Simulation summary

Formula  Symmetry  Functional  Calculated band gap [eV]  experimental value
Tl2BiSbS4  Pm  DFT-r2SCAN  0.9  -
LiAsO3  Pnma  DFT-HSE06  3.6  -
RbNa2Au3Bi2  P-3m1  DFT-HSE06  0.3  -
Y2(SO4)3  C222  DFT-HSE06  7.1  -
SrOs2P2  I4/mmm  DFT-r2SCAN  0.0  -
BaTeO3  R3m  DFT-HSE06  2.5  BaTeO3 (P21/m): band gap = 3.7 eV (powder, diffuse reflectance)
HgBeCl3  C2/m  DFT-HSE06  4.2  -
BiBO3  R3  DFT-HSE06  4.2  -
Cd2P3Cl  C2/c  DFT-HSE06  1.9  band gap = 1.87 eV (powder)
Ra2MgCl6  Fm-3m  DFT-HSE06  6.0  -
cubic perovskite RbGeI3  -  r2SCAN+rVV10  0.4  -
Li4WO5  P-1  DFT-HSE06  5.1  band gap = 4.12 eV (powder, UV-Vis diffuse reflectance)
KLiZnO2  Pnma  DFT-r2SCAN  2.8  -
2H-GaS  -  DFT-HSE06  2.9  band gap = 2.59 eV (beta polytype, hexagonal, 77 K)
2Ha-TaSe2  -  DFT-r2SCAN  0.0  band gap = 0 eV (2H, a metal, no gap)
PbTa2O6  P-31m  r2SCAN+rVV10  3.0  -
Cs2NaAlAs2  Ibam  DD-RSH-CAM with spin-orbit coupling  2.5  -
KCuH2  I-42d  DFT-r2SCAN  2.6  -
NaAgO2  Cmcm  DFT-HSE06  2.1  -
BaGe5  P6/mmm  DFT-r2SCAN  0.0  -
CdIBr  P6_3mc  DD-r2SCANH with spin-orbit coupling  3.7  -
Sc(CN2)F  Amm2  DFT-HSE06  3.8  -
chalcopyrite LiGaTe2  -  an optimally tuned hybrid with spin-orbit coupling  2.7  band gap = 2.31 eV (chalcopyrite)
CaLuReO6  P2  DFT-r2SCAN  2.2  -